Comparing methods with experiment: volume

NaLiV2O6 (C2/c). Calculations give 12.51 Å³/atom with r2SCAN+U, 13.32 Å³/atom with r²SCAN, 14.29 Å³/atom with GGA-PBE, 13.47 Å³/atom with GGA-PBEsol, 12.48 Å³/atom with the RPA on the volume (on PBEsol's orbitals), 14.39 Å³/atom with PBE+U, 14.4 Å³/atom with PET-OMat-S (machine-learned potential) and 12.19 Å³/atom with r2SCAN+rVV10. Measurements give 13.27 Å³/atom (diffraction).

C3H4CdIN3S (P21/c). Calculations give 15.15 Å³/atom with r2SCAN+rVV10. In the lab it is 15.80 Å³/atom (296 K, diffraction).

Cs3TlF6 (I4/mmm). Calculations give 24.77 Å³/atom with SevenNet-l3i5+D3(BJ) (machine-learned potential), 21.98 Å³/atom with DFT-LDA, 24.43 Å³/atom with r²SCAN and 24.28 Å³/atom with GGA-PBEsol. Experiment gives 22.22 Å³/atom (diffraction).

La2MgRhO6 (P21/c). Calculations give 12.58 Å³/atom with PET-OMat-S (machine-learned potential), 12.1 Å³/atom with GGA-PBEsol, 12.3 Å³/atom with r²SCAN and 12.6 Å³/atom with GGA-PBE. Experiment gives 12.37 Å³/atom (diffraction).

LTT Nd2NiO4. Calculations give 13.16 Å³/atom with r2SCAN+U and 13.06 Å³/atom with r²SCAN. Experiment gives 12.93 Å³/atom (diffraction).

CuC5H6O4·H2O (P21/c). Calculations give 8.55 Å³/atom with r2SCAN+U+rVV10 and 8.55 Å³/atom with r2SCAN+rVV10. In the lab it is 8.87 Å³/atom (294 K, diffraction).

C32H34N2O2S2 (P-1). Calculations give 8.871 Å³/atom with r2SCAN+rVV10, 8.96 Å³/atom with r2SCAN+D3(BJ) and 9.079 Å³/atom with PET-OMat-S+D3(BJ) (machine-learned potential). Experiment gives 9.44 Å³/atom (173 K, diffraction).

K2Na2Eu4Nb2O13 (C2/c). Calculations give 14.85 Å³/atom with r²SCAN. Measurements give 14.85 Å³/atom (294 K, diffraction).

La4Rh8P9 (Cmcm). Calculations give 17.13 Å³/atom with r²SCAN. In the lab it is 16.94 Å³/atom (293 K, diffraction).

Gd2Ni7 (R-3m). Calculations give 13.91 Å³/atom with r²SCAN. In the lab it is 14.26 Å³/atom (diffraction).

Cs2In6Ge3Te14 (P-3m1). Calculations give 39.26 Å³/atom with r²SCAN and 37.65 Å³/atom with r2SCAN+rVV10. Measurements give 37.08 Å³/atom (293 K, diffraction).

orange HgI2 (I41/amd). Calculations give 42.12 Å³/atom with HSE06+D3, 40.23 Å³/atom with r2SCAN+rVV10, 40.21 Å³/atom with PET-MAD-S 1.6+D3(BJ) (machine-learned potential), 41.04 Å³/atom with r2SCAN+D3(BJ) and 40.97 Å³/atom with rVV10. Measurements give 39.68 Å³/atom (diffraction) and 39.67 Å³/atom (200 K, diffraction).